Calculated properties

In experiments on PtSi (Pnma), the volume is 14.95 Å³/atom (diffraction). At the DFT (PBEsol) level, platinum silicide [P4/nmm] shows a volume of 14.3 Å³ per atom. At the WC level, Hf2CN [I41/amd] shows a volume of 11.9 Å³ per atom. According to DFT (PBEsol), Y3Sc2AlN6 [P4/mmm] has a volume of 12.5 Å³ per atom. According to optB88-vdW, ZrZnAl2 [P4/mmm] has a volume of 17.1 Å³ per atom. At the r²SCAN+D3(BJ) level, ZnHg2Te3 [I-4m2] shows a volume of 32.4 Å³ per atom. At the rev-vdW-DF2 level, Ge3S4Se2 [P3m1] shows a volume of 21.1 Å³ per atom. At the MACE-MPA-0 (machine-learned potential) level, TaAg2Cu3 [P4mm] shows a volume of 15.0 Å³ per atom. According to DFT (PBEsol), BaTiN2 [I-42d] (at 5 GPa) has a volume of 15.8 Å³ per atom. According to N12, Zn2SnPbSb4 [I-4] has a volume of 32.1 Å³ per atom. According to rev-vdW-DF2, V2Ag [Fmmm] has a volume of 14.6 Å³ per atom. According to MS2, Sr4Ag [Pm-3m] has a volume of 49.4 Å³ per atom. According to DFT (PBEsol), ZrTiCo2Cu2In2 [P-4m2] has a volume of 14.7 Å³ per atom. According to optPBE-vdW, PdIrGeSi [Cmmm] has a volume of 15.5 Å³ per atom. According to DFT (LDA), BaCaAu2Ag2 [P-3m1] has a volume of 23.6 Å³ per atom. At the DFT (r2SCAN) level, TiTa2B4 [Immm] shows a volume of 10.1 Å³ per atom. At the r²SCAN+rVV10 level, Nb5Cu [Cmmm] shows a volume of 16.9 Å³ per atom. According to PET-MAD-S 1.6+D3(BJ) (machine-learned potential), KGeSb [P3m1] has a volume of 31.0 Å³ per atom. According to DFT (LDA), La3Bi6Sb2As [C2/m] has a volume of 28.4 Å³ per atom. At the MACE-MPA-0 (machine-learned potential) level, Y2NiMg [P4/mmm] shows a volume of 23.6 Å³ per atom. At the DFT (PBEsol) level, Sc4AsSb3 [Cmmm] shows a volume of 23.2 Å³ per atom. Measurements on unstrained MgTiO3 (R-3) find a volume of 10.26 Å³/atom (diffraction). According to DFT (r2SCAN), geikielite (MgTiO3) [R-3] (-3.6% uniaxial strain along [1-100]) has a volume of 10.1 Å³ per atom. When Mn3PtN (Pm-3m) is measured, the volume is 12.53 Å³/atom (diffraction). According to DFT (PBEsol), Mn3PtN [P-4m2] has a volume of 11.3 Å³ per atom. According to DFT (r2SCAN), BaMg3Te4 [P6_3/mmc] has a volume of 30.1 Å³ per atom. At the DFT (r2SCAN) level, AlZn3 [R-3m] (-3% biaxial strain in the (0001) plane) shows a volume of 14.8 Å³ per atom.